Calculated properties

A nanosheet of HfSn$_{2}$STe$_{4}$Se was studied in PBE (remark: doubtful: it includes the strain energy of another functional's geometry), where its mixing enthalpy ΔH$_{mix}$ with respect to HfSn$_{2}$SSe$_{5}$ and HfSn$_{2}$STe$_{5}$ in the same 2D structure equals 7.308 meV/atom.
Within WC, TaMoN$_{2}$ [P6$_{3}$/mmc] is found to have a density of states within about 0.4 eV of the Fermi energy of 0.287 states/eV per atom.
Within r2SCAN, C40 NbSi$_{2}$ [P6$_{4}$22] (remark: doubtful: it includes the strain energy of another functional's geometry) is found to have an enthalpy of formation of -0.53 eV per atom. Measurements on it find a formation enthalpy of -138.2 kJ/mol.
Within r2SCAN, LaYAl$_{2}$O$_{6}$ [R32] (remark: doubtful) is found to have a reciprocal of the direction-averaged inverse hole effective mass of 1.016 m0.
Within LAK, the (001) surface of diamond-cubic Ge [Fd-3m] (8.5 Å film, hydrogen-capped) (remark: doubtful: it includes the strain energy of another functional's geometry) is found to have a γ (relative to bulk and molecular H$_{2}$) of 0.580 J/m2.
A neutral O vacancy in Na3VO4 [I-42m] (32-atom cell, from the pure elements) was studied in PBE (remark: doubtful: it includes the strain energy of another functional's geometry), where its ΔE$_{f}$ equals 5.23 eV.
Pb substituting for Bi in BiRuO3 [R3c] (1 in 6) was studied in r2SCAN, where its density of states within about 0.4 eV of the Fermi energy equals 0.654 states/eV per atom.
Within PET-MAD-S 1.6+D3(BJ) (machine-learned potential), the beta-NaFeO2-type MgSiN$_{2}$(0 1 0) surface (6.5 Å thin film) is found to have a surface energy γ of 2.36 J/m2.
A substitutional Ta impurity at the vanadium site (Ta$_\text{V}$) in tetragonal rutile VO$_{2}$ (+1.6% (001) epitaxial strain, dopant fraction 1/8) was studied in PBEsol, where its density of states within about 0.4 eV of the Fermi energy equals 0.470 states/eV per atom, its degree of spin polarisation around E$_{F}$ equals 73.99 %, its total spin magnetic moment of the cell equals 7.958 μB and its highest spin moment of any atom equals 1.207 μB.
Within PBE0@PBE, a (0001) surface slab of In$_{2}$O$_{3}$ (thickness ≈ 10 Å, Y substituted for the outermost In) is found to have an EA of 1.37 eV.
The (11-20) surface of wurtzite CdS [P63mc] (8.3 Å film) was studied in BLYP, where its EA equals 4.04 eV. Experimentally, CdS (P63mc) has an electron affinity of 4.8 eV (single crystal, photoemission).
half-Heusler ScPtSb was studied in MACE-MPA-0 (machine-learned potential), where its longitudinal wave velocity of the polycrystalline aggregate equals 4.413 km s⁻¹, its S-wave velocity of the polycrystalline material equals 2.323 km s⁻¹ and its elastic Debye temperature θ$_{D}$ equals 277.7 K.
Within MACE-MPA-0 (machine-learned potential), TaNbO$_{5}$ [Pmc2$_{1}$] is found to have an excess enthalpy over a mechanical mixture of Pbam Ta$_{2}$O$_{5}$ and Pbam Nb$_{2}$O$_{5}$ of 0.259 meV/atom.
MgCdAl$_{2}$In$_{2}$S$_{8}$ [Imm2] was studied in PET-OMAD-S (machine-learned potential), where its V/N equals 20.7 A^3/atom.
θ-TaN [P-6m2] was studied in rev-vdW-DF2, where its density of states within about 0.2 eV of the Fermi energy equals 0.031 states/eV per atom.
Within LDA, the CoNiGe$_{2}$(0 1 0) surface [Pmc2$_{1}$] (11.9 Å thin film) is found to have a work function φ of 4.48 eV.